First-principles data

- YbMn2Pb2 (I4/mmm): MACE-MPA-0 (machine-learned potential) (remark: not the ground state) bulk elastic modulus 50 GPa
- SbVO4 (I41/a, no. 88): PET-OMAD-S+D3(BJ) (machine-learned potential) (remark: without LO-TO splitting) maximum zone-center phonon frequency (no LO-TO splitting) 772 cm-1
- In2GeO2 (I4/mmm, no. 139): BEEF-vdW (remark: doubtful: it relaxed to a cell whose proportions differ from the given one's by over 8%) DOS within ~0.2 eV of EF 0.468 states/eV per atom
- Cu2HgSiSeTe3 (Cm, no. 8): MACE-MPA-0 (machine-learned potential) enthalpy of formation -0.18 eV atom⁻¹
- V3Re2Al (P4/mmm, no. 123): PBEsol bulk elastic modulus 227 GPa
- HfPtNi4 (F-43m, no. 216), +1.12% shear strain between [001] and [110]: r2SCAN average nearest-neighbor distance 2.485 Å, shortest center-to-vertex distance in the Hf coordination polyhedron 2.765 Å, maximum first-shell bond length around hafnium 2.913 Å
- TiRuCoAl (Pmmm, no. 47): r2SCAN Debye temperature derived from elastic moduli 582.5 K
- Ag2BiSbS2Cl4 (Amm2, no. 38): r2SCAN hole effective mass (harmonic mean over directions) 0.965 m_e
- Mg6GeO8 (Fm-3m, no. 225): PBEsol lowest zone-center optical phonon frequency (negative if imaginary) 206.6 cm-1
- HfMoVTe6 (P3m1, no. 156): rev-vdW-DF2 magnetic moment per atom 0.14 Bohr magnetons per atom
- CoPtMn2 (I-4m2, no. 119): PET-OMat-S (machine-learned potential) enthalpy of formation -0.10 eV atom⁻¹
- CrNi2Al (P4/mmm, no. 123): r2SCAN magnetic moment per atom 1.08 Bohr magnetons per atom
- InNbH5 (Imma): PET-MAD-S 1.6 (machine-learned potential) volume per atom 9.6 Å^3/atom
- Cs2SF2Br4 (I4/mmm, no. 139): HSE06 calculated bandgap energy 2.35 eV
- orthorhombic silicon diselenide, +1.5% biaxial strain in the (001) plane: MACE-MPA-0+D3(BJ) (machine-learned potential) ΔE vs. the undeformed cell 1.363 meV/atom, average in-plane stress (tensile positive) 0.487 GPa
- V3GaC (Pm-3m, no. 221): PBEsol enthalpy of formation -0.32 eV atom⁻¹
- SrCa2As2 (P-3m1, no. 164): SevenNet-0 (machine-learned potential) volume per atom 30.9 Å^3/atom
- Mo2InGaO8 (Imm2, no. 44), at 5 GPa: r2SCAN volume per atom 11.1 Å^3/atom
- Ba4Mg4AsP3O2 (Amm2, no. 38): HSE06 calculated bandgap energy 1.00 eV
- Fe7Mn (Cmmm): MACE-MPA-0 (machine-learned potential) Hill shear modulus 89.58 GPa, polycrystalline Young's modulus (Hill) 227.5 GPa, Poisson's ratio (Hill) 0.270, polycrystalline P-wave velocity 5.992 km/s, isotropic aggregate VS 3.365 km/s, Debye temperature derived from elastic moduli 491.1 K
- SnGe3C2 (P3m1, no. 156): r2SCAN volume per atom 17.0 Å^3/atom
- MnCoP (P-62m, no. 189): r2SCAN crystal density 7.087 g/cc, average nearest-neighbor distance 2.278 Å, cell parameter a 5.833 Å, lattice constant c 3.455 Å, mean Co-site bond distance (CN = 4) 2.244 Å
- PdPtAgZn (I4/mmm, no. 139): r²SCAN+SOC volume per atom 15.0 Å^3/atom
- aluminum antimonide (Cmcm, no. 63): r²SCAN-L (remark: doubtful: it relaxed to a cell whose proportions differ from the given one's by over 8%) volume per atom 24.8 Å^3/atom [experimental value: AlSb (F-43m): volume = 28.86 Å³/atom (diffraction)]
- Na2MnF4 (Fmmm, no. 69): MACE-MPA-0+D3(BJ) (machine-learned potential) volume per atom 15.0 Å^3/atom
- MnAu8Cu2 (C2/m, no. 12), -1.5% biaxial strain in the (100) plane: PBEsol magnetic moment per atom 0.37 Bohr magnetons per atom
- CaNi4In2Sn (R-3m, no. 166): PBEsol lowest zone-center optical phonon frequency (negative if imaginary) 65.69 cm-1
- TiCr3C2N2 (C2/m, no. 12): PET-OMat-S (machine-learned potential) enthalpy of formation -0.44 eV atom⁻¹
- Ca2Pd3AgSn4 (P-4m2, no. 115): MACE-MPA-0 (machine-learned potential) (remark: without LO-TO splitting) maximum zone-center phonon frequency (no LO-TO splitting) 180 cm-1
- Cd2ZnSe2Te (P3m1, no. 156): HSE06+BSE median energy of optical excitations 4.244 eV
- cubic thallium bromide (Pm-3m, no. 221): LDA effective mass of electrons 0.15 m_e [experimental value: electron mass = 0.52 m_e (polaron mass, low temperature, cyclotron resonance)]
- Ba3Ag2P4 (C2/m, no. 12): PBEsol enthalpy of formation -0.77 eV atom⁻¹